DFT results

At the hybrid DFT (HSE06) level, Ga3PAsSb (Imm2) shows a theoretical lowest direct bandgap of 1.261 eV. According to DFT (PBEsol), Re2Cr (#164) has a density of states within about 0.2 eV of the Fermi energy of 1.031 states/eV per atom and a mean Fermi speed of 4.392 10⁵ m/s. At the HSE06@PBE level, spinel cadmium aluminate (#227) (under uniaxial strain of -1.6% in the [001] direction) shows a theoretical band gap of 4.41 eV. According to DFT (PBE), Eu2CrMnBi4 (#44) has a maximum atom-resolved spin moment of 6.792 μB. At the HSEsol+SOC level, rock-salt NaF (Fm-3m) shows a theoretical lowest direct bandgap of 8.375 eV. Measurements on it find a band gap of 12.0 eV (NaCl structure, approximate value). At the PET-OMat-S (machine-learned potential) level, HfZr2VO8 (#115) shows a min. optical phonon freq. at Γ (imag. as negative) of -104.5 cm^-1. According to MACE-MPA-0 (machine-learned potential), Ca2ZrTiO6 (#123) (remark: without LO-TO splitting) has a maximum zone-center phonon frequency (no LO-TO splitting) of 811 cm^-1. According to MACE-MPA-0 (machine-learned potential), Ca (Fm-3m) (at 8 GPa) has a cell volume per atom of 31.4 Å^3/atom. According to GFN1-xTB (tight binding), GaP (R-3m) has a cell volume per atom of 23.6 Å^3/atom. Experimentally, GaP (F-43m) has a volume of 20.24 Å³/atom (diffraction). At the PET-OMat-S (machine-learned potential) level, CaSn2Pb (#123) shows a cell volume per atom of 28.3 Å^3/atom. At the DFT (PBE) level, PdCo2Pt3Ni2 (#99) shows a density of states within about 0.2 eV of the Fermi energy of 1.238 states/eV per atom, a spin polarization near the Fermi level of -61.50 % and a maximum atom-resolved spin moment of 1.945 μB. At the BLYP level, NiCu (#221) (remark: doubtful: it includes the strain energy of another functional's geometry) shows an energy per atom referenced to the P-6m2 structure of 54.82 meV per atom. According to CHGNet 0.3.0 (machine-learned potential), AlGaV2Se8 (#5) (-0.75% (001) biaxial strain) has an E(ε) − E(0) of 0.154 meV per atom and a mean biaxial stress (tension positive) of -0.121 GPa. According to DFT (PBE), ZrTi3Si4 (#6) has a density of states within about 0.2 eV of the Fermi energy of 0.312 states/eV per atom. At the DFT (PBE) level, wurtzite silicon carbide (under uniaxial strain of -1% in the [0001] direction) shows a theoretical lowest direct bandgap of 3.870 eV. Experimentally, unstrained SiC (cubic, F-43m) has a smallest direct gap of 6.0 eV (300 K). At the MACE-MPA-0 (machine-learned potential) level, CdMn2ZnSe4 (#6) (remark: not the ground state; without LO-TO splitting) shows a maximum zone-center phonon frequency (no LO-TO splitting) of 196 cm^-1. At the DFT (r2SCAN) level, YScAlN3 (P3m1) (+1.2% uniaxial strain along [1-100]) shows a theoretical lowest direct bandgap of 1.878 eV. At the DFT (PBE) level, fcc palladium shows a C44 of 63.80 GPa, a Poisson's ratio (Hill) of 0.381, a longitudinal wave velocity of the polycrystalline aggregate of 4.431 km/s, a shear sound speed (polycrystalline) of 1.943 km/s and a θ_D from the mean sound velocity of 263.1 K. Experiment gives it a C44 of 71.37 GPa (single crystal, 293 K, ultrasonic), a Poisson's ratio of 0.38, a longitudinal speed of sound of 4540 m/s (fcc, 293 K), a transverse speed of sound of 1900 m/s (fcc) and a Debye temperature of 274 K (low-temperature value). According to PBEsol+D3(BJ), sodium bisulfide (NaSH) (#160) has an energy per atom referenced to the Pbcm structure of 0.940 meV per atom. At the DFT (PBE) level, InGaTe2 (#23) (-3% (001) biaxial strain) shows a cell volume per atom of 30.3 Å^3/atom. According to LDA+SOC, B2 IrAl (#221) has a mean Fermi speed of 3.914 10⁵ m/s. At the DFT-LDA level, D022 VNi3 (I4/mmm) (at 1.5 GPa) shows a density of states within about 0.2 eV of the Fermi energy of 0.640 states/eV per atom and a mean Fermi speed of 2.824 10⁵ m/s. At the r2SCAN+D3(BJ)-ATM level, MgZnO2 (#12) shows a cell volume per atom of 9.4 Å^3/atom. At the MEAM (force field) level, FeCoNi (#107) shows a C44 of 84.79 GPa, a Poisson's ratio (Hill) of 0.338, a longitudinal wave velocity of the polycrystalline aggregate of 5.821 km/s, a shear sound speed (polycrystalline) of 2.880 km/s and a θ_D from the mean sound velocity of 428.4 K. Experimentally, FeCoNi (alloy, Fm-3m) has a Poisson's ratio of 0.34 (isotropic average from single-crystal sound velocities).